LiO2Cl [Cmcm] by DD-RSH-CAM -> computed direct band gap 7.549 eV
moly disilicide [P6_422], keeping the TaSi2 lattice by HSE -> computed direct band gap 0.891 eV, median ħω of optical transitions 3.220 eV
Sr2Ba2Se3Te [I4/mmm], under 8 GPa by HSE -> computed direct band gap 2.182 eV
Ta2BaSe2S4 [Cm], under 2 GPa by r²SCAN0 -> computed direct band gap 2.620 eV
lithium niobate-type magnesium titanium trioxide, (0001) in-plane biaxial strain of +2% by r²SCAN -> computed direct band gap 3.980 eV; vs experiment: unstrained MgTiO3 (R-3): band gap = 3.7 eV (298 K)
orthorhombic antimony(III) sulfide by HSE06+D3(BJ) -> computed direct band gap 1.980 eV; vs experiment: smallest direct gap = 1.72 eV (single crystal, direct, optical absorption)
bismuth tungsten oxide [Aea2] by HSE -> computed direct band gap 3.547 eV
Al6AsP5 [Cm], -2% uniaxial strain along [001] by HSE06@PBE -> computed direct band gap 2.400 eV
silver indium aluminum selenide Ag3InAl2Se6 [I-42d] by HSE -> computed direct band gap 1.810 eV, relative energy vs. I-4 ordering 0.976 meV atom⁻¹
C8H10O4 [P2_1] by PBE0 -> computed direct band gap 7.470 eV
hafnium molybdenum tungsten oxide Hf2MoWO10 [Pm], +1% biaxial strain parallel to (001), zero out-of-plane strain by r²SCAN -> computed direct band gap 1.430 eV
MoS2 [P-6m2], +1.5% biaxial strain in the (0001) plane by HSE06+D3 -> computed direct band gap 2.035 eV, strain energy Es 6.977 meV atom⁻¹, mean in-plane stress (negative in compression) 4.210 GPa
strontium yttrium molybdenum oxide Sr3Y2MoO9 [P-3m1], keeping the Ba3Y2MoO9 lattice by B1WC -> computed direct band gap 3.275 eV
stannite ZnCu2SiTe4, (110) in-plane biaxial strain of -1.5% by evGW0@r²SCAN -> computed direct band gap 0.879 eV; vs experiment: unstrained ZnCu2SiTe4 (stannite, I-42m): band gap = 1.47 eV (300 K, direct)
RaBi2O6 [P-31m], on the lattice of RaSb2O6 by HSE -> computed direct band gap 3.538 eV, reciprocal of the direction-averaged inverse hole effective mass 1.984 m0
copper(I) gallium oxide [Pna2_1], -1.6% uniaxial strain parallel to [001] by CAM-B3LYP -> computed direct band gap 4.487 eV, median ħω of optical transitions 11.85 eV; vs experiment: unstrained CuGaO2 (Pna21): band gap = 1.47 eV (powder, diffuse reflectance absorption edge)
yttrium gallium nitride Y5Ga3N8 [C222] by HSE -> computed direct band gap 2.186 eV, reciprocal of the direction-averaged inverse hole effective mass 0.454 m0, median ħω of optical transitions 6.501 eV
sodium copper zirconium selenide NaCuZrSe3 [Cmcm] by GGA-PBEsol (remark: doubtful: the gap is so narrow that the bands may be crossed or inverted) -> computed direct band gap 0.115 eV; vs experiment: NaCuZrSe3 (Pnma): optical gap = 1.0 eV (at an unstated temperature, by diffuse reflectance, on a powder)
indium gallium nitride In3GaN4 [R-3m] by SCAN0 -> computed direct band gap 2.451 eV
Mg2SnSiN4 [I-42m], at 3 GPa by PBEsol+D3 -> computed direct band gap 2.087 eV
C18H10Cl2O2Se2 [P-1], under 2 GPa by DD-RSH-CAM -> computed direct band gap 2.426 eV
delafossite copper indium oxide, +2.25% shear deformation between [0001] and [11-20] by r²SCAN -> computed direct band gap 1.180 eV
bismuth(III) fluoride [P6_3/mmc], under 5 GPa by HSE -> computed direct band gap 6.944 eV, median ħω of optical transitions 9.751 eV
strontium copper oxide SrCu2O2 [I4_1/amd] by vdW-DF-C09 -> computed direct band gap 1.743 eV; vs experiment: optical gap = 3.34 eV (at an unstated temperature, by spectroscopic ellipsometry, on a polycrystal)
copper hafnium telluride Cu2HfTe3 [C2/m], -1.2% uniaxial strain parallel to [100] by HSE -> computed direct band gap 0.928 eV, strain energy Es 1.040 meV atom⁻¹, axial stress under uniaxial loading (tensile positive) -0.921 GPa
barium strontium thallium selenide BaSrTl4Se4 [P2/m] by r²SCAN+rVV10 -> computed direct band gap 1.694 eV
CsCuBr3 [I4/mmm], +0.8% uniaxial strain along [001] by vdW-DF-C09 -> computed direct band gap 0.467 eV
magnesium cadmium zinc oxide MgCd2Zn2O5 [P1], (001) in-plane biaxial strain of -2% by GAM -> computed direct band gap 0.826 eV
Al4As3Sb [P-4m2] by r²SCAN -> computed direct band gap 1.365 eV
C3H6N10Se3 [P1], under 2 GPa by HSE06+D3(BJ) -> computed direct band gap 1.000 eV
lanthanum copper antimonide La3Cu3Sb4 [I-43d], (110) in-plane biaxial strain of -0.75% by TASK -> computed direct band gap 0.595 eV
Zn3CdHgSeTe4 [Pm] by HSE -> computed direct band gap 0.804 eV